Relaxed structures from a DFT study of As on O's site in MgO (Fm-3m)

They can include metastable forms and reference structures, such as a clean host or a free molecule. Learned potentials proposed many of the starting structures, and made any amorphous part.

A periodic cell (AsMg39O38, charge +7), relaxed in r2SCAN with forces of up to 0.15 eV/Å left:
78
Lattice="-6.306 4.204 6.306 -6.306 -6.306 4.204 6.306 4.204 6.306" pbc="T T T"
O -2.08 -2.111 1.987
Mg -2.161 -0.049 2.056
O -0.006 0.005 2.15
Mg -4.335 0.21 4.033
Mg -4.279 -4.354 4.081
Mg 0.169 -0.121 4.17
O -4.235 2.125 4.231
Mg -2.259 2.218 4.187
O -2.441 -0.417 4.295
Mg 2.256 2.011 4.355
Mg -3.295 -1.924 5.332
O -4.23 -3.524 6.066
Mg -6.53 -4.338 6.169
O -6.527 -2.087 6.2
Mg -6.441 0.049 6.244
O 0.059 0.098 6.166
O -2.09 2.068 6.195
O -4.426 -0.739 6.335
Mg -1.904 0.006 6.335
O -6.252 2.069 6.258
O 2.083 2.14 6.265
Mg -4.204 2.248 6.261
O -1.821 -2.09 6.384
Mg 0.011 2.144 6.378
O -4.237 4.237 6.379
Mg -2.197 4.248 6.406
O -0.069 4.229 6.391
Mg 2.114 4.216 6.366
As -5.035 -2.327 7.031
O -5.971 -3.696 8.038
Mg 2.099 2.113 8.203
Mg -8.503 0.048 8.328
O -4.17 2.039 8.288
Mg -6.198 2.053 8.264
Mg -1.971 -2.069 8.395
O -6.305 -0.065 8.382
O -2.093 0.015 8.354
Mg 0.006 0.022 8.398
Mg -2.114 2.085 8.36
O 0.013 2.111 8.416
Mg -4.194 4.054 8.419
O 2.083 4.149 8.402
Mg -0.03 4.213 8.414
O -2.155 4.258 8.4
O -4.114 -2.079 8.469
O -8.556 -2.046 8.459
Mg -4.155 0.036 8.462
Mg -6.706 -1.94 8.757
Mg -7.919 2.024 10.135
O -6.102 2.073 10.42
Mg -0.238 2.106 10.399
O -4.178 4.253 10.43
O -2.091 -2.093 10.489
Mg -0.029 -2.12 10.48
O -4.172 -0.039 10.492
Mg -2.138 -0.024 10.456
O 0.012 0.065 10.511
O -8.568 0.221 10.541
Mg -4.134 2.067 10.494
O -2.159 2.09 10.484
O 0.018 4.138 10.499
Mg -2.113 4.214 10.474
O -2.085 6.328 10.476
Mg -0.009 6.361 10.489
Mg -6.181 0.003 10.569
O -6.245 -0.012 12.609
Mg -4.21 0.024 12.566
Mg -8.25 0.056 12.636
Mg -6.195 2.102 12.624
O -4.213 2.122 12.6
Mg -2.249 2.126 12.598
Mg -4.201 4.21 12.582
O -2.144 4.215 12.573
Mg -2.065 6.329 12.561
O -2.161 -0.049 12.688
O -6.252 2.149 14.738
Mg -4.261 2.137 14.679
O -4.237 4.293 14.716

A periodic cell (AsMg39O38, charge +6, atomic moments summing to 0.4 μB), relaxed in r2SCAN with forces of up to 0.28 eV/Å left:
78
Lattice="-6.306 4.204 6.306 -6.306 -6.306 4.204 6.306 4.204 6.306" pbc="T T T"
O -2.055 -2.109 2.015
Mg -2.145 -0.037 2.066
O 0.007 0.014 2.138
Mg -1.648 -2.179 3.894
Mg -4.327 0.183 4.007
Mg -4.266 -4.293 4.062
Mg 0.116 -0.106 4.173
O -4.24 2.114 4.23
Mg -2.251 2.146 4.186
O -2.301 -0.229 4.267
Mg 2.251 1.994 4.374
Mg -3.432 -1.9 5.238
Mg -6.516 -4.331 6.168
O -4.209 -3.594 6.164
O -6.493 -2.1 6.214
Mg -6.43 0.05 6.248
O 0.054 0.088 6.187
O -2.1 2.084 6.215
O -1.881 -2.083 6.268
Mg -1.923 0.009 6.314
O -6.254 2.075 6.267
O 2.095 2.131 6.302
Mg -4.206 2.262 6.263
O -4.406 -0.715 6.397
Mg 0.019 2.142 6.382
O -0.056 4.22 6.388
Mg 2.118 4.21 6.379
Mg -2.201 4.254 6.398
As -5.006 -2.333 7.057
O -5.985 -3.715 8.077
Mg -8.495 0.039 8.338
O -2.099 0.003 8.343
O -4.173 2.046 8.296
Mg -6.214 2.062 8.284
Mg 2.097 2.111 8.296
O -8.558 -2.078 8.438
Mg -1.984 -2.075 8.369
O -6.299 -0.077 8.377
Mg 0.003 0.02 8.385
Mg -2.106 2.087 8.364
O -0.011 2.114 8.397
Mg -4.204 4.07 8.418
Mg -0.039 4.219 8.408
O 2.087 4.182 8.384
O -2.165 4.26 8.404
O -4.109 -2.095 8.504
Mg -4.159 0.039 8.464
Mg -6.718 -1.955 8.755
O -6.116 2.076 10.418
Mg -0.154 2.109 10.391
O -4.193 4.243 10.441
O -2.089 -2.095 10.486
Mg -0.026 -2.105 10.473
O -4.178 -0.031 10.487
Mg -2.13 -0.019 10.456
O -0.001 0.039 10.502
O -8.485 0.12 10.51
Mg -4.136 2.077 10.494
O -2.13 2.092 10.485
Mg -2.108 4.207 10.477
O 0.002 4.178 10.499
O -2.09 6.334 10.474
Mg -0.011 6.346 10.486
O -10.547 -2.045 10.572
Mg -6.21 -0.002 10.557
O -6.259 -0.003 12.604
Mg -4.214 0.026 12.56
Mg -8.276 0.057 12.614
Mg -6.214 2.101 12.605
O -4.216 2.116 12.589
Mg -2.239 2.111 12.596
Mg -4.202 4.207 12.596
O -2.134 4.21 12.576
Mg -2.072 6.333 12.581
O -2.154 -0.033 12.663
O -6.273 2.138 14.709
Mg -4.263 2.133 14.674
O -4.235 4.254 14.685

A periodic cell (AsMg39O38, charge +7), relaxed in HSE06 with forces of up to 0.17 eV/Å left:
78
Lattice="-6.306 4.204 6.306 -6.306 -6.306 4.204 6.306 4.204 6.306" pbc="T T T"
O -2.081 -2.107 1.975
Mg -2.165 -0.047 2.048
O -0.01 0.003 2.153
Mg -4.331 0.208 4.039
Mg -4.279 -4.354 4.084
Mg 0.172 -0.123 4.171
O -4.232 2.123 4.235
Mg -2.261 2.226 4.189
O -2.445 -0.427 4.293
Mg 2.255 2.009 4.353
Mg -3.263 -1.944 5.328
O -4.232 -3.522 6.063
Mg -6.538 -4.346 6.169
O -6.523 -2.08 6.226
Mg -6.442 0.048 6.243
O 0.059 0.102 6.162
O -2.086 2.062 6.193
O -4.427 -0.768 6.319
Mg -1.901 0.001 6.333
O -6.248 2.066 6.256
O 2.077 2.143 6.257
Mg -4.2 2.252 6.26
Mg 6.278 4.186 6.278
O -1.813 -2.09 6.408
Mg 0.009 2.144 6.387
O -4.234 4.24 6.381
Mg -2.193 4.245 6.405
O -0.074 4.23 6.389
Mg 2.112 4.215 6.364
As -5.03 -2.34 7.021
O -5.959 -3.694 8.021
Mg 2.099 2.113 8.192
Mg -8.503 0.05 8.323
O -4.166 2.034 8.284
Mg -6.191 2.054 8.257
Mg -1.976 -2.069 8.401
O -6.313 -0.049 8.387
O -2.096 0.017 8.352
Mg 0.003 0.023 8.401
Mg -2.112 2.084 8.363
O 0.016 2.11 8.426
Mg -4.194 4.052 8.419
O 2.081 4.146 8.403
Mg -0.032 4.213 8.414
O -2.156 4.261 8.399
O -4.145 -2.072 8.461
O -8.553 -2.043 8.466
Mg -4.16 0.031 8.461
Mg -6.698 -1.933 8.752
Mg -7.916 2.032 10.113
O -6.107 2.074 10.421
Mg -0.248 2.108 10.408
O -4.176 4.254 10.429
O -2.091 -2.089 10.486
O -4.175 -0.039 10.496
Mg -2.14 -0.023 10.452
O 0.011 0.069 10.514
O -8.579 0.246 10.545
Mg -4.141 2.066 10.495
O -2.168 2.088 10.487
O 0.023 4.136 10.499
Mg -2.111 4.212 10.474
O -2.085 6.326 10.477
Mg -0.005 6.358 10.491
Mg -6.185 0.006 10.567
O -6.245 -0.012 12.609
Mg -4.211 0.02 12.572
Mg -8.246 0.056 12.637
Mg -6.191 2.102 12.625
O -4.208 2.123 12.603
Mg -2.243 2.129 12.6
Mg -4.201 4.212 12.584
O -2.146 4.216 12.57
Mg -2.066 6.331 12.559
O -2.163 -0.051 12.694
O -6.249 2.15 14.744
Mg -4.261 2.141 14.682
O -4.239 4.296 14.721

A periodic cell (AsMg39O38, charge +6, net moment 1 μB), relaxed in HSE06:
78
Lattice="-6.306 4.204 6.306 -6.306 -6.306 4.204 6.306 4.204 6.306" pbc="T T T"
O -2.057 -2.107 2.016
Mg -2.148 -0.039 2.064
O 0.005 0.015 2.142
Mg -1.649 -2.18 3.891
Mg -4.329 0.183 4.002
Mg -4.263 -4.29 4.066
Mg 0.121 -0.112 4.173
O -4.245 2.112 4.232
Mg -2.261 2.148 4.189
O -2.307 -0.23 4.269
Mg 2.253 1.995 4.374
Mg -3.417 -1.892 5.236
Mg -6.52 -4.334 6.165
O -4.203 -3.578 6.153
O -6.488 -2.095 6.233
Mg -6.431 0.049 6.249
O 0.058 0.094 6.182
O -2.098 2.08 6.213
O -1.873 -2.081 6.273
Mg -1.915 0.01 6.313
O -6.252 2.074 6.267
O 2.093 2.131 6.298
Mg -4.204 2.265 6.262
O -4.415 -0.735 6.402
Mg 0.018 2.143 6.392
O -0.06 4.217 6.386
Mg 2.117 4.21 6.375
Mg -2.201 4.254 6.399
As -5.003 -2.349 7.054
O -5.968 -3.706 8.056
Mg -8.495 0.04 8.337
O -2.1 0.003 8.34
O -4.172 2.044 8.293
Mg -6.213 2.061 8.282
Mg 2.097 2.11 8.293
O -8.557 -2.08 8.441
Mg -1.987 -2.074 8.368
O -6.307 -0.069 8.381
Mg 0.002 0.02 8.387
Mg -2.107 2.087 8.365
O -0.012 2.112 8.404
Mg -4.204 4.07 8.418
Mg -0.042 4.218 8.407
O 2.085 4.181 8.381
O -2.165 4.261 8.404
O -4.126 -2.09 8.496
Mg -4.164 0.036 8.463
Mg -6.716 -1.952 8.754
O -6.119 2.075 10.417
Mg -0.157 2.11 10.398
O -4.191 4.246 10.442
O -2.089 -2.094 10.485
Mg -0.028 -2.105 10.473
O -4.177 -0.031 10.487
Mg -2.129 -0.021 10.453
O 0 0.04 10.503
O -8.482 0.12 10.508
Mg -4.139 2.075 10.493
O -2.133 2.09 10.487
Mg -2.105 4.206 10.476
O 0.004 4.177 10.5
O -2.092 6.336 10.472
Mg -0.014 6.345 10.488
O -10.548 -2.043 10.574
Mg -6.209 -0.004 10.554
O -6.26 -0.004 12.603
Mg -4.215 0.023 12.56
Mg -8.277 0.059 12.611
Mg -6.21 2.101 12.605
O -4.212 2.114 12.59
Mg -2.234 2.112 12.599
Mg -4.2 4.207 12.6
O -2.135 4.211 12.576
Mg -2.07 6.334 12.582
O -2.155 -0.036 12.668
O -6.272 2.139 14.709
Mg -4.261 2.134 14.675
O -4.236 4.254 14.69

A periodic cell (AsMg39O38, charge +7), relaxed in DD-RSH-CAM with forces of up to 0.23 eV/Å left:
78
Lattice="-6.306 4.204 6.306 -6.306 -6.306 4.204 6.306 4.204 6.306" pbc="T T T"
O -2.081 -2.109 1.965
Mg -2.172 -0.054 2.04
O -0.011 0.002 2.158
Mg -4.333 0.202 4.026
Mg -4.275 -4.353 4.092
Mg 0.196 -0.148 4.167
O -4.236 2.116 4.236
Mg -2.287 2.248 4.193
O -2.475 -0.472 4.303
Mg 2.255 2.02 4.358
Mg -3.238 -1.933 5.372
O -4.235 -3.48 6.045
Mg -6.552 -4.349 6.171
O -6.523 -2.07 6.233
Mg -6.445 0.041 6.235
O 0.065 0.106 6.152
O -2.086 2.061 6.188
O -4.446 -0.794 6.33
Mg -1.878 0.001 6.338
O -6.247 2.065 6.257
O 2.073 2.145 6.255
Mg -4.205 2.26 6.257
O -1.792 -2.086 6.432
Mg 0.005 2.142 6.403
O -4.229 4.241 6.387
Mg -2.192 4.246 6.414
O -0.081 4.229 6.385
Mg 2.113 4.216 6.355
As -5.036 -2.342 7.015
O -5.933 -3.657 7.981
Mg -6.187 2.04 8.25
Mg 2.098 2.115 8.179
Mg -8.509 0.053 8.319
O -4.167 2.031 8.279
O -4.156 -2.063 8.446
Mg -1.97 -2.066 8.403
O -6.324 -0.05 8.393
O -2.09 0.021 8.356
Mg 0.01 0.022 8.421
Mg -2.117 2.075 8.363
O 0.012 2.106 8.426
Mg -4.19 4.04 8.421
O 2.08 4.146 8.394
Mg -0.031 4.211 8.41
O -2.157 4.26 8.397
O -8.552 -2.041 8.472
Mg -4.159 0.023 8.455
Mg -6.7 -1.928 8.754
Mg -7.921 2.027 10.094
Mg -2.143 -0.027 10.447
O -6.112 2.069 10.417
Mg -0.261 2.109 10.41
O -4.173 4.26 10.426
O -2.088 -2.089 10.485
Mg -0.026 -2.118 10.485
O -4.173 -0.039 10.489
O 0.005 0.067 10.523
Mg -4.141 2.055 10.497
O -2.173 2.085 10.484
O 0.019 4.136 10.493
Mg -2.117 4.218 10.467
O -2.086 6.326 10.482
Mg -0.001 6.358 10.495
Mg -6.177 0.007 10.567
O -8.581 0.259 10.555
O -6.239 -0.012 12.608
Mg -4.21 0.016 12.566
Mg -8.232 0.064 12.644
Mg -6.186 2.097 12.636
O -4.206 2.121 12.603
Mg -2.243 2.136 12.594
Mg -4.203 4.211 12.581
O -2.15 4.217 12.567
Mg -2.058 6.33 12.559
O -2.167 -0.056 12.707
Mg -4.26 2.15 14.681
O -4.239 4.3 14.725
O -6.241 2.149 14.754

A periodic cell (AsMg39O38, charge +6, net moment 1 μB), relaxed in DD-RSH-CAM:
78
Lattice="-6.306 4.204 6.306 -6.306 -6.306 4.204 6.306 4.204 6.306" pbc="T T T"
O -2.055 -2.109 2.011
Mg -2.151 -0.046 2.062
O 0.006 0.017 2.151
Mg -1.653 -2.197 3.88
Mg -4.341 0.183 3.98
Mg -4.256 -4.283 4.076
Mg 0.147 -0.14 4.17
O -4.256 2.108 4.233
Mg -2.296 2.163 4.195
O -2.344 -0.267 4.288
Mg 2.258 2.002 4.386
Mg -3.389 -1.84 5.27
O -4.187 -3.522 6.13
Mg -6.538 -4.337 6.167
O -6.485 -2.09 6.239
Mg -6.435 0.04 6.247
O 0.067 0.101 6.172
O -2.098 2.078 6.208
O -1.854 -2.074 6.289
Mg -1.885 0.019 6.315
O -6.253 2.071 6.27
O 2.091 2.134 6.301
Mg -4.213 2.273 6.262
O -4.442 -0.757 6.425
Mg 0.017 2.144 6.412
O -0.064 4.211 6.382
Mg 2.122 4.21 6.363
Mg -2.202 4.261 6.403
As -5.007 -2.355 7.049
O -5.928 -3.666 8.012
Mg -8.495 0.039 8.336
O -2.092 0.004 8.339
Mg -6.213 2.045 8.277
O -4.177 2.04 8.29
Mg 2.096 2.11 8.285
O -8.558 -2.083 8.442
Mg -1.984 -2.073 8.368
O -6.317 -0.073 8.389
Mg 0.01 0.018 8.406
Mg -2.115 2.079 8.365
O -0.019 2.109 8.405
Mg -4.2 4.056 8.42
Mg -0.048 4.219 8.401
O 2.084 4.183 8.368
O -2.166 4.26 8.401
O -4.129 -2.086 8.479
Mg -4.163 0.026 8.456
Mg -6.722 -1.951 8.755
Mg -2.133 -0.025 10.445
O -6.122 2.07 10.413
Mg -0.169 2.11 10.4
O -4.187 4.251 10.438
O -2.084 -2.093 10.487
Mg -0.025 -2.102 10.475
O -4.177 -0.033 10.481
O -0.005 0.036 10.512
O -8.47 0.112 10.508
Mg -4.138 2.062 10.495
O -2.137 2.086 10.484
Mg -2.11 4.209 10.471
O -0.003 4.178 10.494
O -2.093 6.337 10.475
Mg -0.016 6.344 10.491
O -10.546 -2.041 10.58
Mg -6.207 -0.007 10.552
O -6.258 -0.006 12.6
Mg -4.216 0.021 12.551
Mg -8.27 0.072 12.61
Mg -6.206 2.092 12.613
O -4.211 2.113 12.589
Mg -2.233 2.114 12.595
Mg -4.198 4.208 12.599
O -2.137 4.21 12.576
Mg -2.063 6.334 12.585
O -2.161 -0.043 12.683
O -6.267 2.139 14.715
Mg -4.262 2.141 14.675
O -4.234 4.254 14.693
